{"formula": "AlBNP", "sg": "Pmm2, #25", "xc": "PBE+D3(BJ)", "calculated VBM–CBM gap [eV]": 0.00}
{"formula": "3R-MoS2", "sg": "R3m, #160", "case": "under 4 GPa", "xc": "HSE06@PBE", "calculated direct gap Eg,dir [eV]": 2.443}
{"formula": "HfSi3O8", "sg": "Cmmm", "xc": "GGA-PBEsol", "effective mass of electrons [m₀]": 0.75}
{"formula": "Zn3Se2Te", "sg": "Imm2, #44", "xc": "HSE06@PBE", "calculated direct gap Eg,dir [eV]": 1.813}
{"formula": "PrVSb3", "sg": "Pbcm, #57", "xc": "GGA-PBE", "cell volume per atom [Å³/atom]": 25.5}
{"formula": "PbHg2SSe2", "sg": "P-3m1, #164", "xc": "HSEsol", "calculated VBM–CBM gap [eV]": 0.00}
{"formula": "wurtzite SiGe", "xc": "GGA-PBEsol", "polycrystalline longitudinal elastic wave velocity vl [km s⁻¹]": 6.331, "transverse acoustic velocity vT in polycrystalline form [km s⁻¹]": 3.783, "Debye temperature ΘD from the average sound velocity [K]": 448.7}
{"formula": "cubic elpasolite Cs2LiLaBr6", "xc": "GGA-PBE", "enthalpy of formation [eV per atom]": -1.96}
{"formula": "Ag2S", "sg": "P43212, #96", "experiment": "Ag2S (monoclinic phase I (distorted anti-PbCl2 type), P21/c): band gap = 0.9 eV (synchrotron IR transmission)", "xc": "HSE06 hybrid DFT", "calculated VBM–CBM gap [eV]": 0.72}
{"formula": "FeScO3", "sg": "R32, #155", "case": "keeping the FeAlO3 lattice", "xc": "GGA-PBE", "magnetic moment per atom [μB per atom]": 0.20}
{"formula": "CoCu5", "sg": "P-3m1", "xc": "MACE-MPA-0 (machine-learned potential)", "lowest optical phonon frequency at Γ (imaginary shown as negative) [cm⁻¹]": 54.66}
{"formula": "K2ReCl6", "sg": "Fm-3m", "case": "on the lattice of K2ReBr6", "xc": "GGA-PBE", "magnetic moment per atom [μB per atom]": 0.33}
{"formula": "ScRuFe2O6", "sg": "R3, #146", "xc": "GGA-PBEsol", "magnetic moment per atom [μB per atom]": 0.10}
{"formula": "Al2GeSiO7", "sg": "Cm", "case": "on the lattice of Sc2GeSiO7", "xc": "GGA-PBE", "mean nearest-neighbour distance [angstrom]": 1.762, "average of the 6 shortest interatomic distances from the Al site [angstrom]": 2.150}
{"formula": "WPt", "sg": "P4/mmm", "xc": "DFT-LDA", "cell volume per atom [Å³/atom]": 14.8}
{"formula": "alpha-cristobalite GeO2", "sg": "P41212", "experiment": "GeO2 (hexagonal, P3121): formation enthalpy = -551 kJ/mol (298 K)", "xc": "MACE-MPA-0 (machine-learned potential)", "enthalpy of formation [eV per atom]": -1.79}
{"formula": "Sc3AlN4", "sg": "P4/mmm, #123", "case": "under uniaxial strain of +1.2% in the [110] direction", "xc": "GGA-PBEsol", "lowest optical phonon frequency at Γ (imaginary shown as negative) [cm⁻¹]": -140.6}
{"formula": "Ti3Ta3C4Si2", "sg": "P3m1, #156", "xc": "r2SCAN meta-GGA", "density of states within about 0.4 eV of the Fermi energy [states/eV per atom]": 0.365}
{"formula": "Li5AgCl6", "sg": "P-3m1, #164", "case": "under uniaxial strain of -4.5% in the [1-100] direction", "xc": "PET-MAD-S 1.6 (machine-learned potential)", "E_strain [meV atom⁻¹]": 6.057, "uniaxial stress (tension positive) [GPa]": -2.493}
{"formula": "hexagonal Y2O3", "sg": "P-3m1, #164", "xc": "GGA-PBEsol", "effective mass of electrons [m₀]": 0.79}
{"formula": "GaScN2", "sg": "P4/mmm", "xc": "GGA-PBEsol", "enthalpy of formation [eV per atom]": -1.06}
{"formula": "hexagonal diamond Sn", "xc": "PET-MAD-S 1.6 (machine-learned potential)", "C44 [GPa]": 16.54}
{"formula": "Bi2Te3", "case": "freestanding sheet, in-plane strain: +2.25%, biaxial", "xc": "HSE06+D4", "electron affinity [eV]": 4.73}
{"formula": "Ge3Si3N8", "sg": "R3, #146", "xc": "DFT-LDA", "remark": "without LO-TO splitting", "highest Γ-point phonon frequency [cm⁻¹]": 911}